Simulation summary

PBE gives NiAg3 (Pm-3m) a unit-cell edge length a of 4.003 Å, a mass density of 9.894 g/cm^3, a ⟨d_NN⟩ of 2.831 Å and a shortest interatomic distance of 2.831 Å. r²SCAN gives gallium at the silicon position (site 1 of 11) in SnSi11 (Cm) (9.09% Ga) a unit-cell edge length a of 20.53 Å, a lattice parameter b of 3.852 Å, a unit-cell parameter c of 6.860 Å, a ⟨d_NN⟩ (dopant site, 4-fold coordination) of 2.430 Å and a lattice volume change on a per-atom basis of 1.062 %. PBEsol gives Ti2TaAl5 (P4/mmm) a unit-cell edge length a of 3.908 Å and a unit-cell parameter c of 8.256 Å. PBE predicts that MnP-type CrP (Pnma) has a unit-cell edge length a of 5.338 Å, a lattice parameter b of 3.067 Å, a unit-cell parameter c of 5.947 Å, a mass density of 5.660 g/cm^3, a ⟨d_NN⟩ of 2.305 Å and a shortest interatomic distance of 2.305 Å. Experiment gives it a = 5.366, b = 3.13, c = 5.94 Å (diffraction, on the paper's own axes) and a density of 5.484 g/cm³ (X-ray). PBE predicts that 4H-silicon carbide has a unit-cell edge length a of 3.093 Å and a unit-cell parameter c of 10.12 Å. When it is measured, a = 3.08 Å (4H, may contain about 1 at% Al, X-ray diffraction). PBE+D3(BJ) predicts that antimony at the tin position in SnMoS2Se2 (P3m1) (1 in 4) has a unit-cell edge length a of 3.381 Å, a unit-cell parameter c of 12.84 Å, a ⟨d_NN⟩ (dopant site, 6-fold coordination) of 2.770 Å and a lattice volume change on a per-atom basis of 2.117 %. rev-vdW-DF2 gives arsenic at the tellurium position (site 4 of 4) in WMo3Te8 (P-6m2) (1 in 24) a unit-cell edge length a of 3.532 Å, a unit-cell parameter c of 27.80 Å, a ⟨d_NN⟩ (dopant site, 3-fold coordination) of 2.544 Å and a lattice volume change on a per-atom basis of -1.373 %. r2SCAN+D3(BJ) gives ZrTiS3Se (P3m1) a unit-cell edge length a of 3.577 Å and a unit-cell parameter c of 11.66 Å.